- wurtzite GaN (space group P63mc): PET-OMat-S (machine-learned potential) volume 12 Å^3/atom [lab value: volume = 11.52 Å³/atom (diffraction)]
- LaLuPt₂ (space group Amm2, orthorhombic): HSE06 volume 23 Å^3/atom
- BeSe (beryllium selenide) (space group P4/nmm, tetragonal), ε_[100] = -1%, uniaxial: HSE06+D3 length of lattice vector c 5.774 Å, crystal density 3.939 g/cm3, average nearest-neighbor distance 2.234 Å, minimum first-shell coordination distance d_min of Be 2.234 Å, first-shell Be bond distance (max.) 2.243 Å, average strain perpendicular to the loading direction 0.197 % [lab value: unstrained BeSe (sphalerite, F-43m): density = 4.315 g/cm³]
- Ga₇P₂As₂Sb₃ (space group R3m, rhombohedral): r2SCAN+D3(BJ)-ATM volume 24 Å^3/atom
- Cd₄MgZnSe₅Te (space group Cm, monoclinic): r²SCAN (remark: without LO-TO splitting) highest Γ-point phonon frequency 293 cm^-1
- GeBi2Te4 (space group R-3m), -1.5% uniaxial strain along [0001], other dimensions held: GFN1-xTB (tight binding) elastic strain energy 1.689 meV per atom, uniaxial normal stress (compression negative) -1.321 GPa
- V₆PdSb (space group Pm3̄, cubic): MACE-MPA-0 (machine-learned potential) volume 14 Å^3/atom
- GeSn₂Te₂Se (space group C2, monoclinic): HSE06 theoretical Eg (direct) 0.334 eV
- Nb7Ir (space group I4/mmm): PBEsol (remark: without LO-TO splitting) highest Γ-point phonon frequency 248 cm^-1
- Al₃As₂Sb (space group P3m1, trigonal): PET-OMat-S+D3(BJ) (machine-learned potential) volume 25 Å^3/atom
- HgBe₃S₃Se (space group R3m, rhombohedral), ε_[112̄0] = +2%, uniaxial: PET-MAD-S 1.6+D3(BJ) (machine-learned potential) elastic strain energy 2.089 meV per atom, uniaxial normal stress (compression negative) 1.949 GPa
- Ga2AlNP2 (space group I-4m2), +1.5% uniaxial strain along [001]: PET-OMAD-S+D3(BJ) (machine-learned potential) elastic strain energy 0.937 meV per atom, uniaxial normal stress (compression negative) 1.308 GPa